{"formula": "Sc5CN4", "sg": "I4/m", "xc": "DFT-r2SCAN", "mass density [g/cc]": 4.17, "energy relative to competing phases [meV atom⁻¹]": 100, "crystal binding energy relative to isolated atoms [eV atom⁻¹]": 6.45, "density of states at the Fermi energy [per eV per atom]": 0.28}
{"formula": "RbZnP", "sg": "P6_3/mmc", "case": "Be_i", "xc": "the study of a defect (r2SCAN, against HSE06's band edges, with one trapped carrier's self-interaction removed)", "mid-gap defect formation energy in the most favourable chemical-potential limit [eV]": 2.31, "energy to form the interstitial from its elemental reservoir at a mid-gap Fermi level [eV]": 2.19}
{"formula": "Cd(ClO4)2", "sg": "Pa-3", "case": "carriers: electrons", "xc": "HSE06 with spin-orbit coupling where it matters, over all directions", "electron effective mass m* [m_0]": 0.49}
{"formula": "Li3Ba3LaSm2O9(110) surface", "sg": "C222_1", "xc": "band alignment in G0W0 (on r2SCAN's bands)", "remark": "4f levels left out", "G0W0 ionization potential of the most stable surface [eV]": 5.07, "depth of the G0W0 quasiparticle conduction band edge below the vacuum level [eV]": 0.05}
{"formula": "MgCdHfS4(110) surface", "sg": "Imma", "xc": "r2SCAN+rVV10", "surface energy [J/m2]": 0.73}
{"formula": "Al2SbAs", "sg": "P-4m2", "xc": "r2SCAN+rVV10", "net magnetic moment μ [μB per atom]": 0.00}
{"formula": "La2Os3Zn", "sg": "P6_3/mmc", "xc": "DFT-r2SCAN", "volume [Å3/atom]": 19.3}
{"formula": "Cs2PtTe2(110) surface", "sg": "C2/m", "xc": "r2SCAN+rVV10", "VBM depth below vacuum [eV]": 3.02}
{"formula": "MnAs(10-11) surface", "sg": "P6_3/mmc", "xc": "DFT-r2SCAN", "surface energy [J/m2]": 0.86}
{"formula": "CsSc7Ir4Pt4Al3Te2", "sg": "Pmmm", "xc": "DFT-r2SCAN", "net magnetic moment μ [μB per atom]": 0.00}
{"formula": "Ba16HgPt7O24", "sg": "P2/m", "case": "NM calculation", "xc": "DFT-HSE06", "calculated bandgap [eV]": 1.27}
{"formula": "Ca5Ge3O11", "sg": "C2/m", "xc": "DFT-HSE06", "volume [Å3/atom]": 13.8, "observed": "Ca5Ge3O11 (P-1): volume = 13.60 Å³/atom (diffraction)"}